First-principles data

Measurements on NdPO4 (P21/c) find a shear modulus of 63 GPa (polycrystal) and a Young's modulus of 157 GPa (polycrystal). At the rVV10 level, NdPO₄ (#14) shows a polycrystalline shear modulus G of 58.6 GPa, an effective isotropic Young modulus Y of 151 GPa, an effective isotropic Poisson ratio of 0.292, a c11 of 255 GPa, a c12 of 68.5 GPa and a c13 of 70.8 GPa.
When BeO (P63mc) is measured, the shear modulus is 161.8 GPa (polycrystal, 298 K), the Young's modulus is 386 GPa (powder, 273 K, resonant vibration data from the literature), the Poisson's ratio is 0.26 (ceramic, 99.5% BeO), the C11 is 470 GPa (bromellite), the C12 is 126.5 GPa (single crystal, 300 K) and the C13 is 88.48 GPa (single crystal, 300 K). According to DFT (LDA), wurtzite BeO (#186) has a polycrystalline shear modulus G of 163 GPa, an effective isotropic Young modulus Y of 397 GPa, an effective isotropic Poisson ratio of 0.215, a c11 of 464 GPa, a c12 of 135 GPa and a c13 of 96.1 GPa.
As measured, ZrCoSb (F-43m) has a Young's modulus of 201 GPa. According to revPBE, half-Heusler ZrCoSb has a polycrystalline shear modulus G of 75.9 GPa, an effective isotropic Young modulus Y of 191 GPa, an effective isotropic Poisson ratio of 0.255, a c11 of 256 GPa, a c12 of 66.6 GPa and a c13 of 66.6 GPa.
In the lab, LiAlSi2O6 (C2/c) shows a shear modulus of 72 GPa (spodumene, single crystal, 298 K, isotropic aggregate value) and a Poisson's ratio of 0.26 (spodumene, isotropic Voigt-Reuss-Hill average from single-crystal elastic constants). In the lab, LiAlSi2O6 (keatite type, P41212) shows a Young's modulus of 118 GPa (ceramic). According to vdW-DF3-opt2, LiAlSi2O6 (C2/c) has a polycrystalline shear modulus G of 79.5 GPa, an effective isotropic Young modulus Y of 200 GPa, an effective isotropic Poisson ratio of 0.262, a c11 of 216 GPa, a c12 of 93.3 GPa and a c13 of 104 GPa.
Experimentally, Li2B4O7 (I41cd) has a C11 of 128.4 GPa (single crystal, 298 K), a C12 of 0.5 GPa (single crystal) and a C13 of 30 GPa (single crystal). According to BLYP, Li₂B₄O₇ (#110) has a polycrystalline shear modulus G of 40.6 GPa, an effective isotropic Young modulus Y of 92.5 GPa, an effective isotropic Poisson ratio of 0.140, a c11 of 119 GPa, a c12 of 15.6 GPa and a c13 of 27.8 GPa.
At the RPBE level, h-LuMnO₃ (#185) shows a polycrystalline shear modulus G of 70.2 GPa, an effective isotropic Young modulus Y of 181 GPa, an effective isotropic Poisson ratio of 0.292, a c11 of 202 GPa, a c12 of 96.1 GPa and a c13 of 110 GPa.
As measured, LaNi5 (P6/mmm) has a shear modulus of 62.34 GPa (polycrystal, 0 K, resonant ultrasound), a Poisson's ratio of 0.31 (ultrasound), a C11 of 190 GPa (hexagonal), a C12 of 96.9 GPa (hexagonal), a C13 of 84.8 GPa (hexagonal) and a C33 of 230 GPa (hexagonal). At the DFT-r2SCAN level, CaCu5-type LaNi₅ (#191) shows a polycrystalline shear modulus G of 62.4 GPa, an effective isotropic Poisson ratio of 0.315, a c11 of 217 GPa, a c12 of 116 GPa, a c13 of 96.5 GPa and a c33 of 282 GPa.
In the lab, Bi (R-3m) shows a shear modulus of 12 GPa, a Young's modulus of 31.7 GPa (298 K), a Poisson's ratio of 0.33 (α-As type), a C11 of 63.4 GPa (α-As type), a C12 of 24.5 GPa (α-As type) and a C13 of 24.9 GPa (α-As type). According to DFT-r2SCAN, alpha-Bi has a polycrystalline shear modulus G of 14.5 GPa, an effective isotropic Young modulus Y of 37.3 GPa, an effective isotropic Poisson ratio of 0.289, a c11 of 74.2 GPa, a c12 of 24.2 GPa and a c13 of 19.5 GPa.
According to r2SCANh, rhombohedral PrAlO₃ has a polycrystalline shear modulus G of 127 GPa, an effective isotropic Young modulus Y of 317 GPa, an effective isotropic Poisson ratio of 0.249, a c11 of 380 GPa, a c12 of 144 GPa and a c13 of 101 GPa.
At the DFT-PBE level, CeVO4 (I41/amd) shows a polycrystalline shear modulus G of 40.2 GPa, an effective isotropic Young modulus Y of 106 GPa, an effective isotropic Poisson ratio of 0.320, a c11 of 176 GPa, a c12 of 21.2 GPa and a c13 of 64.6 GPa.
In the lab, Gd (P63/mmc) shows a shear modulus of 22.77 GPa, a Young's modulus of 55.8 GPa (α, close-packed hexagonal, 300 K), a Poisson's ratio of 0.259 (α (hcp)), a C11 of 67.8 GPa (hexagonal, single crystal, 298 K), a C12 of 24.99 GPa (hexagonal, single crystal, 298 K) and a C13 of 21 GPa (295 K, measured values compiled by Hearmon). According to AM05, hcp Gd (P63/mmc) has a polycrystalline shear modulus G of 24.0 GPa, an effective isotropic Young modulus Y of 58.7 GPa, an effective isotropic Poisson ratio of 0.226, a c11 of 71.7 GPa, a c12 of 23.3 GPa and a c13 of 14.4 GPa.
In the lab, HgIn2Te4 (I-42m) shows a C11 of 43.1 GPa (defect stannite, single crystal, 77 K, ultrasonic), a C12 of 25.4 GPa (defect stannite, single crystal, ultrasonic pulse superposition) and a C13 of 21.8 GPa (defect stannite, single crystal, ultrasonic pulse superposition). At the HSE06+D3 level, defect stannite HgIn₂Te₄ shows a polycrystalline shear modulus G of 17.4 GPa, an effective isotropic Young modulus Y of 44.5 GPa, an effective isotropic Poisson ratio of 0.283, a c11 of 49.1 GPa, a c12 of 32.1 GPa and a c13 of 25.0 GPa.